DFT results

magnesium monoxide (space group R3m) by PET-OMAD-S (machine-learned potential) => volume 12.0 Å³ per atom [observed: MgO (Fm-3m): volume = 9.34 Å³/atom (296 K, diffraction)]
Ga₂Al₂N₃Sb (space group Cmm2) by LAK (remark: doubtful: it includes the strain energy of another functional's geometry) => energy of formation -0.27 eV per atom